We ran r2SCAN+U on CuO in I4/m and found that its V/N is 11.5 Å³/atom. Experimentally, CuO (C2/c) has a volume of 10.13 Å³/atom (diffraction).
When TiMnCu$_{4}$In$_{2}$ in P4/mmm is calculated with r²SCAN, the V/N is 14.8 Å³/atom.
When MgTi$_{4}$Ni$_{5}$ in P4/mmm is calculated with r²SCAN, the V/N is 13.6 Å³/atom.
We ran r²SCAN on Gd$_{3}$Au$_{7}$Sn$_{3}$ in P6$_{3}$/m and found that its V/N is 21.6 Å³/atom. When it is measured, the volume is 21.01 Å³/atom (296 K, diffraction).